DFT results

HgZnSeTe (Pmm2) by PBEsol -> volume 28 Å³ per atom
PdPtNi2O4 (C2/m), (100)-plane biaxial strain: +2.4% by LDA -> cell length a 11.75 Å, lattice parameter b 2.880 Å, c 5.018 Å, calculated density 9.544 g/cm3, mean nearest-neighbor separation 1.926 Å, minimum first-shell coordination distance d_min of Pd 1.961 Å
KAgGeS3 (P21) by PBE -> theoretical minimum direct energy gap 1.705 eV
B2NP (P3m1) by PET-OMat-S (machine-learned potential) -> volume 9 Å³ per atom
HfZr2TiO8 (Cm), +1.5% uniaxial strain along [100] by PBE -> theoretical E_gap 2.9 eV
W2MoSi6 (C222), (010)-plane biaxial strain: +0.5% by PET-MAD-S 1.6 (machine-learned potential) -> volume 13 Å³ per atom
Ag2CuBi (Pmm2) by PBE -> volume 20 Å³ per atom
HfZrO4 (P-4m2), (001)-plane biaxial strain: +0.75% by PET-OMat-S (machine-learned potential) -> volume 12 Å³ per atom
Ta2NbGe6 (C222) by PBE -> volume 16 Å³ per atom
W3MoS8 (Pmm2) by PBE+D3(BJ) -> cell length a 3.153 Å, lattice parameter b 12.13 Å, c 5.462 Å, calculated density 7.186 g/cm3, mean nearest-neighbor separation 2.405 Å, minimum first-shell coordination distance d_min of W 2.400 Å
GaTe, sheet, in-plane uniaxial ε = +3%, ⊥ shortest lattice translation, other dimensions kept constant by HSE06 -> E_vac − E_VBM 5.7 eV
tetragonal Ta5Si3, (001)-plane biaxial strain: +0.8% by PBEsol -> (001) out-of-plane strain -0.603 %
rhombohedral LiNbO3 (R3c), uniaxial [1-100] strain of +0.5% by PBE -> theoretical minimum direct energy gap 3.526 eV [measured: unstrained LiNbO3 (R3c): smallest direct gap 3.9 eV (single crystal, 298 K, direct transition)]
Au3In2Bi (C2/m) by PET-OMat-S (machine-learned potential) -> volume 23 Å³ per atom
WMo5 (P4/mmm), -0.8% uniaxial strain along [001] by PBEsol -> mean strain normal to the load axis 0.212 %
famatinite (Cu3SbS4), (001)-plane biaxial strain: +0.75% by r²SCAN -> volume 19 Å³ per atom [measured: unstrained Cu3SbS4 (I-42m): volume 19.55 Å³/atom (diffraction)]
β-InGaO3, external pressure of 10 GPa by LDA (remark: doubtful) -> hole effective mass (harmonic mean over directions) 1.797 mₑ
Fe6GeSi (P4/mmm), (001)-plane biaxial strain: +1% by PBE -> cell length a 3.654 Å, c 7.108 Å, calculated density 7.626 g/cm3, mean nearest-neighbor separation 2.536 Å, minimum first-shell coordination distance d_min of Fe 2.523 Å, maximum first-shell Fe–neighbour separation r_max 2.584 Å
Ni3Al4 (C2/m), -0.8% uniaxial strain along [100] by PBEsol -> maximum first-shell Ni–neighbour separation r_max 2.493 Å, mean strain normal to the load axis 0.314 %
KScHf2O6 (I-42m) by PBEsol (remark: doubtful) -> electron effective mass m* 4.73 mₑ
bromargyrite (AgBr) by GW (G0W0@LDA) -> theoretical E_gap 1.9 eV [measured: band gap 2.5 eV (powder, UV-vis diffuse reflectance)]
InBNAs (P-6m2), external pressure of 0.5 GPa by PBE+D4 -> volume 18 Å³ per atom
HoEuNi8B2 (P6/mmm) by PBE+U -> volume 13 Å³ per atom
InGaPAs (P3m1), +2.25% [0001] uniaxial strain, lateral dimensions fixed by PBEsol -> elastic strain energy 5.092 meV per atom, stress along the uniaxial loading direction (positive for tension) 3.067 GPa